DFT results

Ti₆BeGe₂ in P-62m, #189 was studied in DFT (r2SCAN), where its theoretical density equals 5.22 g/cm^3 and its DOS at EF equals 0.99 per eV per atom.
YScSe3 in Pnma was studied in hybrid DFT (HSE06), where its theoretical Eg equals 2.16 eV.
Within DFT (r2SCAN), Ba₂Cr₃As₂O₂ in I4/mmm, #139 is found to have a largest atomic magnetic moment of 3.13 Bohr magnetons, a magnetization of 0.00 T and an absolute value of the spin polarization at EF of 0.0 %. Experiment gives it an ordered moment of 3.3 μB (for Cr, neutron powder diffraction).
Within r²SCAN+rVV10, RaBr2 in P-62m is found to have a formation energy of -2.51 eV atom⁻¹.
MnPd2O3 in Ama2 was studied in DFT (r2SCAN), where its magnetic moment equals 0.00 μ_B/atom.
MnAs₂ in Pa-3, #205 was studied in DFT (r2SCAN), where its largest atomic magnetic moment equals 3.34 Bohr magnetons, its magnetization equals 0.63 T and its absolute value of the spin polarization at EF equals 72 %.
RaSn2As2 in R-3m was studied in rev-vdW-DF2, where its formation energy equals -0.53 eV atom⁻¹.
Th4Ni3Pt in Amm2 was studied in DFT (r2SCAN), where its theoretical density equals 11.96 g/cm^3, its energy above the convex hull of competing phases equals 18 meV/atom, its energy of cohesion equals 6.03 eV atom⁻¹ and its DOS at EF equals 0.66 per eV per atom.
magnesium hafnate (MgHfO₃) in R-3, #148 was studied in hybrid DFT (HSE06), where its theoretical Eg^dir equals 6.78 eV.
Within DFT (PBEsol), KNa2Sb in Fm-3m (compare: mixture) is found to have a PBEsol equilibrium volume of 28.37 A^3/atom and a PBEsol formation enthalpy ΔHf at 0 K of -0.443 eV atom⁻¹.
Rb2SrGe4 in R3m (temperature: 900, doping: 19) was studied in r²SCAN's bands with HSE06's correction to the gap (with spin-orbit coupling), where its theoretical bandgap including spin-orbit coupling (negative if the bands overlap) equals 1.50 eV.
Within hybrid DFT (HSE06), ordered Ga₀.₂₅Al₀.₇₅N in P3m1, #156 is found to have a theoretical Eg of 4.70 eV. Measurements on Ga0.25Al0.75N (alloy, wurtzite, P63mc) find a band gap of 5.25 eV (film, 300 K, deep-UV photoluminescence).
Dy4MgBi5 in P-3m1 was studied in DFT (r2SCAN), where its theoretical density equals 9.27 g/cm^3, its energy above the convex hull of competing phases equals 46 meV/atom and its DOS at EF equals 0.27 per eV per atom.
LuMn₅Bi₆ in R-3, #148 was studied in DFT (r2SCAN), where its largest atomic magnetic moment equals 4.25 Bohr magnetons, its magnetization equals 0.76 T, its absolute value of the spin polarization at EF equals 60 % and its energy of the lowest non-ferromagnetic order relative to the ferromagnetic state equals 102.5 meV per magnetic atom.
Within r²SCAN+rVV10, BeHF in P21/c is found to have a magnetic moment of 0.00 μ_B/atom.
Within hybrid DFT (HSE06), lithium sodium sulfate (NaLiSO₄) in I-4, #82 is found to have a formation energy of -1.92 eV atom⁻¹.